DFT results

## ordered Hf0.25Zr0.75 [P63/mmc]
DFT (PBEsol) results
unit-cell edge length a: 6.360 Å
cell parameter along the c axis: 5.074 Å

## WO3 [P4/nmm]
r2SCAN meta-GGA results
unit-cell edge length a: 5.300 Å
cell parameter along the c axis: 3.970 Å
measured: a = 5.25, c = 3.915 Å (tetragonal, above 700 °C)

## ordered Ge0.9Si0.1 [R3m]
DFT-LDA results
unit-cell edge length a: 3.958 Å
cell parameter along the c axis: 48.40 Å

## ordered NiGe0.5Si0.5 [Pmm2]
DFT (PBEsol) results
unit-cell edge length a: 3.137 Å
b: 3.239 Å
cell parameter along the c axis: 4.751 Å
crystal density: 7.502 g/cm3
average nearest-neighbor distance: 2.341 Å
separation of the closest pair of atoms: 2.310 Å

## In3P2Sb [P3m1], substitutional As on the P site (AsP) (site 1 of 2), substitution level 1/8
DFT-LDA results
unit-cell edge length a: 4.279 Å
cell parameter along the c axis: 10.53 Å
doped-site bond distance d_avg, averaged over the 4 nearest neighbours: 2.631 Å
ΔV/V (per-atom volumes): 0.821 %

## AlAs2Ga2P [I-4m2], substitutional Hg on the Al site (HgAl), substitution level 1/5
DFT (PBEsol) results
unit-cell edge length a: 3.972 Å
cell parameter along the c axis: 16.84 Å
doped-site bond distance d_avg, averaged over the 4 nearest neighbours: 2.575 Å
ΔV/V (per-atom volumes): 1.238 %

## ordered AlAs0.5Sb0.5 [P3m1]
r2SCAN meta-GGA results
unit-cell edge length a: 4.180 Å
cell parameter along the c axis: 6.903 Å
crystal density: 3.985 g/cm3
average nearest-neighbor distance: 2.522 Å
separation of the closest pair of atoms: 2.473 Å

## As2Se3 [C2/m]
PBE+D3(BJ) results
unit-cell edge length a: 13.24 Å
b: 3.748 Å
cell parameter along the c axis: 9.278 Å
crystal density: 5.610 g/cm3
average nearest-neighbor distance: 2.538 Å
∠(a, c) of the conventional cell: 96.00 degrees
measured: a = 13.37, b = 3.73, c = 9.31 Å (powder, diffraction, on the paper's own axes); As2Se3 (amorphous): density 4.62 g/cm³ (290 K)